DFT results

[PBEsol] Au2Cu3 (No. 139): mean atomic volume = 13.6 A^3/atom
[rMS-RPBEl] LaScPt2Zn (I-4m2): mean atomic volume = 20.9 A^3/atom
[LDA] MgPtIn (No. 216): mean atomic volume = 20.1 A^3/atom
[LDA] Sc2SnSe2S2 (No. 8): mean atomic volume = 23.4 A^3/atom
[SevenNet-0 (machine-learned potential)] Au3InBi2 (No. 139): mean atomic volume = 26.1 A^3/atom
[HSE06] Sr2YScNi4Zn2 (No. 21): mean atomic volume = 20.2 A^3/atom
[LDA+SOC] Ru4RhAg (No. 187): mean atomic volume = 13.6 A^3/atom
[r2SCAN] CsRbBr2F2 (I4mm): mean atomic volume = 29.0 A^3/atom
[r2SCAN] AlB2N3 (No. 156), external pressure of 4.5 GPa: mean atomic volume = 7.3 A^3/atom
[SG4] Mg2ScPt3 (No. 123): mean atomic volume = 16.0 A^3/atom
[HSE06+D3(BJ)] YScS3 (No. 12): mean atomic volume = 22.1 A^3/atom
[EAM (force field)] tantalum trialuminide (No. 123) (remark: doubtful: it relaxed to a cell whose proportions differ from the given one's by over 8%): mean atomic volume = 17.2 A^3/atom; vs experiment: TaAl3 (I4/mmm): volume = 15.75 Å³/atom (293 K, diffraction)
[PET-OMAD-S (machine-learned potential)] Ba2ZnAl (No. 160): mean atomic volume = 39.7 A^3/atom
[rVV10] Pt2SSe3 (Cm), at 4 GPa: mean atomic volume = 19.7 A^3/atom
[LDA] Sn6SiO8 (No. 216): mean atomic volume = 17.6 A^3/atom; vs experiment: Sn6SiO8 (P63mc): volume = 18.77 Å³/atom (diffraction)
[rVV10] platinum diselenide (No. 166): mean atomic volume = 23.5 A^3/atom; vs experiment: PtSe2 (P-3m1): volume = 20.18 Å³/atom (diffraction)
[r2SCAN+D3(BJ)] ZrSSe (No. 156): mean atomic volume = 24.1 A^3/atom
[vdW-DF-C09] CuAgSe4O10 (No. 2): mean atomic volume = 13.8 A^3/atom
[LDA] BeLiVO4 (I-4): mean atomic volume = 10.5 A^3/atom
[rVV10] ZrSe2S6 (C2/m): mean atomic volume = 22.8 A^3/atom
[MACE-MPA-0 (machine-learned potential)] AlN (P42/mnm): mean atomic volume = 11.1 A^3/atom; vs experiment: AlN (P63mc): volume = 10.43 Å³/atom (diffraction)
[optPBE-vdW] inverse Heusler Mn2RuSn: mean atomic volume = 15.6 A^3/atom
[SOGGA] hcp cadmium metal: mean atomic volume = 20.7 A^3/atom; vs experiment: volume = 21.59 Å³/atom (diffraction)
[BEEF-vdW] ZrZnGa2 (No. 123): mean atomic volume = 17.1 A^3/atom